First-principles data

TaNbN2 (P-6m2) (under biaxial strain of +2.4% in the (10-10) plane) was studied in revTPSS, where its computed bandgap energy equals 0.0 eV. Within PET-OMAD-S (machine-learned potential), LaIn3 (Pm-3m) is found to have a B_0 of 58 GPa. Mg5Cd3S8 (P222) was studied in PBEsol, where its lattice parameter a equals 5.694 Å, its unit-cell parameter b equals 5.726 Å, its length of lattice vector c equals 11.45 Å, its density equals 3.182 g/cm³ and its mean distance to the closest neighbouring atom equals 2.459 Å. Within PBEsol, bismuth oxybromide (BiOBr) (Pnma) (under biaxial strain of +0.75% in the (001) plane) is found to have a lowest Γ-point phonon frequency excluding acoustic modes (imaginary reported as negative) of 36.53 cm^-1, an average electronic part of the relative permittivity of 6.686 and a zero-frequency electronic refractive index (directional average) of 2.586. In the lab, BiOBr (layered BiOBr, P4/nmm) shows a refractive index of 2.2 (nanostructure, at 1550 nm, in the basal plane, spectral ellipsometry). Within PBEsol, B2 ScRu (under uniaxial strain of +3% in the [110] direction) is found to have an electronic DOS in a window of about ±0.2 eV centered on the Fermi energy of 0.913 states/eV per atom, a Fermi-surface average of v_F of 5.172 10⁵ m/s, a total energy per atom referenced to zero strain of 6.375 meV/atom and a uniaxial stress σ (positive in tension) of 4.282 GPa. Within PBE+D3(BJ), CdI2-type tin diselenide (under uniaxial strain of +2% in the [1-100] direction) is found to have a lattice parameter a of 3.896 Å, a length of lattice vector c of 5.946 Å, a density of 5.948 g/cm³, a mean distance to the closest neighbouring atom of 2.732 Å, a minimum distance from Sn to its nearest neighbors of 2.732 Å and a longest Sn–X distance (X = first-shell neighbor) of 2.757 Å. In experiments on unstrained SnSe2 (CdI2 type (C6), P-3m1), a = 3.811 Å. In experiments on unstrained SnSe2 (trigonal, P-3m1), the density is 6.01 g/cm³. Within PBE, RbKPb2I6 (P4/mmm) is found to have an E_form of -1.1 eV per atom. InGaAl2O6 (R3) (under biaxial strain of -2.4% in the (0001) plane) was studied in HSE06@PBE, where its computed E_g (direct) equals 5.033 eV. Cd2SSe (R3m) (+3% biaxial strain in the (0001) plane) was studied in PBE+D3(BJ), where its volume per atom equals 28 Å3/atom. Within PBE, Mg4CdSe5 (R3m) is found to have a lattice parameter a of 4.269 Å, a length of lattice vector c of 52.22 Å, a density of 3.654 g/cm³ and a mean distance to the closest neighbouring atom of 2.602 Å. Within PBE, Mg2SnGeO6 (R3) (+2% strain along [11-20], no Poisson relaxation) is found to have a mean distance to the closest neighbouring atom of 1.986 Å, a minimum distance from Ge to its nearest neighbors of 1.905 Å and a longest Ge–X distance (X = first-shell neighbor) of 2.017 Å. WMoO6 (P2_1/m) (33% unlike-species pairs, P21/m ordering) was studied in HSE06@PBE, where its computed bandgap energy equals 2.8 eV. W2CO (Cc) (P = 2 GPa) was studied in r2SCAN, where its electronic DOS in a window of about ±0.4 eV centered on the Fermi energy equals 0.352 states/eV per atom. Within PW91, Pb2HfTiO6 (R3m) is found to have a computed E_g (direct) of 2.643 eV. CoPtSi2 (Pm) (P = 3 GPa) was studied in PBEsol, where its volume per atom equals 13 Å3/atom. Within PBE+U, Ba3MgCrO6 (C2/c) is found to have a volume per atom of 15 Å3/atom. Within WC, Ru2CoRh (Pmm2) (remark: not the ground state) is found to have a net spin moment of 0.2 Bohr magnetons per atom. Within r2SCAN+rVV10, Ti6AlSiC4 (P-6m2) is found to have an electronic DOS in a window of about ±0.4 eV centered on the Fermi energy of 0.296 states/eV per atom. Within HSE03, a 2D sheet of hafnium disulfide (HfS2) is found to have an IP of 6.9 eV. Within PBE, Zr3Fe3B (Fd-3m) is found to have a net spin moment of 0.7 Bohr magnetons per atom. Sc2InGaO6 (R3) (under uniaxial strain of -3% in the [0001] direction) was studied in PBE, where its computed E_g (direct) equals 3.277 eV. Within GFN1-xTB (tight binding), Mo2S3Se (P2_1/m) (remark: doubtful: it relaxed to a cell whose proportions differ from the given one's by over 8%) is found to have a volume per atom of 19 Å3/atom. Within PBEsol, Co3Fe (C2/m) (-1.2% biaxial strain in the (001) plane) is found to have a longest Co–X distance (X = first-shell neighbor) of 2.505 Å and a strain perpendicular to the (001) plane of 1.196 %. Within HSE06, a 2D sheet of TiZrSe2Te2 (remark: doubtful: this k-mesh is coarse for a metal) is found to have a WF of 4.8 eV.